Calculated properties

compound & symmetry & system & measured & method & remark & volume [Å³/atom] \\
\hline
orthorhombic YAl2N3 & Cmc21 & -1% uniaxial strain along [010] & - & PBEsol & - & 12 \\
WC-type NbN & P-6m2 & - & volume 10.44 Å³/atom (diffraction) & PBEsol & - & 11 \\
rhombohedral Mg2SnSiO6 & R3 & +1.5% biaxial strain in the (0001) plane & - & rigid-ion Morse (force field) & - & 11 \\
fcc Pt & - & - & volume 15.09 Å³/atom (diffraction) & PBEsol & - & 15 \\
cubic Sb2PAs & P213 & - & - & PET-OMAD-S (machine-learned potential) & - & 27 \\
monoclinic ordered NiGe0.5Si0.5 & P21 & - & - & LDA & - & 12 \\
Li2HfMoO6 & R3 & -1.6% biaxial strain in the (0001) plane & - & revPBE & - & 12 \\
zinc blende ZnO & - & - & ZnO (P63mc): volume 11.90 Å³/atom (293 K, diffraction) & PBEsol & - & 12 \\
CuAu-type In0.5Ga0.5As & - & +2% uniaxial strain along [110] & - & PBE & - & 27 \\
monoclinic NaHfAl4 & Pm & - & - & PBEsol & - & 19 \\
WMo3S8 & Imm2 & -1.5% biaxial strain in the (010) plane & - & GFN1-xTB (tight binding) & doubtful: it relaxed to a cell whose proportions differ from the given one's by over 8% & 17 \\
cubic V6GaSi & Pm-3 & +1.5% biaxial strain in the (001) plane & - & PBE & - & 14 \\
hexagonal WS3 & P6/mmm & - & - & PBE & - & 28 \\
orthorhombic Sc2VCo2Si3 & Cmcm & - & - & PBE & - & 15 \\
monoclinic Co7Cu & C2/m & -0.5% uniaxial strain along [001] & - & PBEsol & - & 11 \\
InAlNSb & R3m & - & - & LDA & - & 21 \\
trigonal NbMoS3Se & P3m1 & at 3 GPa & - & r2SCAN+D3(BJ) & - & 18 \\
orthorhombic Al3P2As & C222 & +0.8% biaxial strain in the (001) plane & - & GFN1-xTB (tight binding) & - & 22 \\
trigonal GeSnS3Se & P3m1 & -1.5% biaxial strain in the (0001) plane & - & LDA & - & 21 \\
monoclinic CoNiSi4 & C2/m & -3% biaxial strain in the (010) plane & - & PBE & - & 12 \\
rhombohedral La2ScAlO6 & R-3 & +0.8% biaxial strain in the (0001) plane & - & SevenNet-0 (machine-learned potential) & - & 12 \\
Ta3Mo2C5 & Immm & +1% biaxial strain in the (100) plane & - & PBE & - & 11 \\
monoclinic In3GaN3As & Pm & - & - & PBEsol & - & 17 \\
cubic RuW7 & Im-3m & +1.6% uniaxial strain along [111] & - & PBEsol & - & 16 \\
Cs2AgSbCl6 double perovskite & Fm-3m & - & volume 30.32 Å³/atom (213 K, diffraction) & BLYP & - & 34 \\
PdTeSe & P3m1 & - & - & optB88-vdW & - & 23 \\
trigonal ordered CdSe0.5Te0.5 & P3m1 & -0.8% biaxial strain in the (0001) plane & - & PBEsol & - & 31 \\
tetragonal PdPbBi & I4mm & +1% biaxial strain in the (001) plane & - & PBE+D3(BJ) & - & 24 \\
cubic KRbMn2F6 & Fm-3m & - & - & PBE & - & 16 \\
tetragonal SiO2 & I41/amd & - & SiO2 (P3121): volume 12.58 Å³/atom (diffraction) & RPBE & - & 9 \\
tetragonal RhTaO4 & I41md & - & - & PBEsol & - & 11 \\
trigonal W3NbS4Te4 & P3m1 & - & - & PBE+D3(BJ) & - & 21 \\